| Crystal | Space group | Case | Functional | Remark | Volume [Å^3/atom] | observed |
|---|---|---|---|---|---|---|
| BiPd intermetallic | Cmc21 | under uniaxial strain of +1% in the [100] direction | SevenNet-0 (machine-learned potential) | - | 22.0 | unstrained BiPd (Cmc21): volume 20.90 Å³/atom (diffraction) |
| niobium tungsten selenide NbW3Se8 | Imm2 | under uniaxial strain of -1.5% in the [001] direction | GFN1-xTB (tight binding) | - | 18.3 | - |
| Al3BN4 | P3m1 | - | DFT-PBE | - | 9.5 | - |
| hafnium tin selenide HfSnSe4 | P-3m1 | at 3 gigapascals | CHGNet 0.3.0+D3(BJ) (machine-learned potential) | - | 22.9 | - |
| antifluorite potassium hexabromorhenate(IV) | Fm-3m | -1.2% isotropic strain within the (001) plane | DFT-r2SCAN | not the ground state | 31.3 | unstrained K2ReBr6 (Fm-3m): volume 31.65 Å³/atom (diffraction) |
| hafnium zirconium oxide Hf3ZrO8 | P-4m2 | -3% isotropic strain within the (001) plane | DFT-PBE | - | 10.9 | - |
| barium niobium tin selenide Ba2NbSnSe6 | P4/mmm | - | SevenNet-l3i5 (machine-learned potential) | - | 29.9 | - |
| tantalum tungsten carbide Ta2WC3 | C2/m | - | PET-OMAD-S (machine-learned potential) | - | 10.7 | - |
| GeRu5Si4 | R-3m | - | SevenNet-l3i5 (machine-learned potential) | - | 13.0 | - |
| CN2Ti2V | P-3m1 | - | GFN1-xTB (tight binding) | - | 8.8 | - |
| indium(III) antimonide (InSb) | P4/mmm | - | DFT-r2SCAN | - | 28.9 | InSb (F-43m): volume 33.85 Å³/atom (diffraction) |
| Ni5Te8 | P-3m1 | +0.8% biaxial strain in the (11-20) plane | PET-OMat-S (machine-learned potential) | - | 21.8 | - |